Calculated properties

Q: What does GGA-PBEsol give for GaIn2N4Sc in No. 156?
A: The lowest zone-centre optic mode frequency (negative when imaginary) is 64.85 cm-1.

Q: What does MACE-MPA-0 (machine-learned potential) give for AlGaO3 in No. 161 (ε = +2.4% along [0001], all other strain components zero)?
A: The energy relative to the unstrained structure is 5.909 meV/atom and the uniaxial normal stress (compression negative) is 8.355 GPa.

Task: estimate the BLYP result for CoFeMn in No. 107 (uniaxial [110] strain of -1%) (remark: doubtful).
Answer: net spin moment 0.47 μB per atom

Q: What does GGA-PBE give for Al2GaGeSr2 in No. 25 (remark: doubtful: it includes the strain energy of another functional's geometry)?
A: The heat of formation is -0.44 eV/atom.

Q: What does MACE-MPA-0 (machine-learned potential) give for GePb4Sn3 in No. 8?
A: The G_H is 7.70 GPa, the E_Hill is 21.31 GPa, the Hill-averaged Poisson ratio is 0.383, the isotropic aggregate V_P is 2.414 km s⁻¹, the polycrystalline shear wave velocity is 1.050 km s⁻¹ and the Debye temperature (elastic) is 105.6 K.

Task: estimate the GGA-PBEsol result for B1 potassium fluoride (at 2.5 gigapascals).
Answer: electron effective mass m* 0.53 m_0

Task: estimate the GGA-PBE result for cubic nickel oxide (-1.6% (110) biaxial strain) (remark: not the ground state).
Answer: atomic volume 9.2 Å3/atom
Experiment gives unstrained NiO (Fm-3m) a volume of 9.11 Å³/atom (diffraction).

Task: estimate the vdW-DF result for GaO6Sc3 in No. 146 (+3% equibiaxial strain in (11-20), other strain components zero) (remark: doubtful).
Answer: electron effective mass m* 1.71 m_0

Task: estimate the GGA-PBEsol result for Ti3NiSi4 in Pm (+1% biaxial strain in the (001) plane).
Answer: a 4.990 Å, lattice parameter b 3.907 Å, unit-cell edge length c 5.819 Å, D_calc 4.745 g/cm3, mean nearest-neighbor separation 2.439 Å and shortest Ti nearest-neighbour distance 2.507 Å

Q: What does DFT-LDA give for AgAl in No. 166 (lattice fixed to that of AlCu)?
A: The lowest zone-centre optic mode frequency (negative when imaginary) is 205.6 cm-1.

Q: What does GGA-PBE give for VW3Ge4Si4 in Imm2?
A: The D_calc is 9.697 g/cm3, the mean nearest-neighbor separation is 2.625 Å, the a is 4.619 Å, the lattice parameter b is 9.240 Å, the unit-cell edge length c is 8.068 Å and the average of the 10 shortest interatomic distances from the W site is 2.679 Å.

Q: What does PBE+D3(BJ) give for MoS4W in No. 187 (+2.25% equibiaxial strain in (0001), other strain components zero)?
A: The lowest zone-centre optic mode frequency (negative when imaginary) is 29.30 cm-1 and the mean clamped-ion dielectric constant is 12.38.

Q: What does rSCAN give for GeIn6S in No. 187 (at 2 gigapascals)?
A: The density of states within about 0.2 eV of the Fermi energy is 0.389 states/eV per atom.

Task: estimate the GGA-PBEsol result for an isolated sheet of GaSe (gallium selenide).
Answer: ionisation energy 5.85 eV

Q: What does LAK give for GeSn in No. 44 (uniaxial [010] strain of +1.2%)?
A: The density of states within about 0.2 eV of the Fermi energy is 0.031 states/eV per atom.

Q: What does PET-MAD-S 1.6 (machine-learned potential) give for AlBi3In2 in No. 156?
A: The C44 is 17.79 GPa.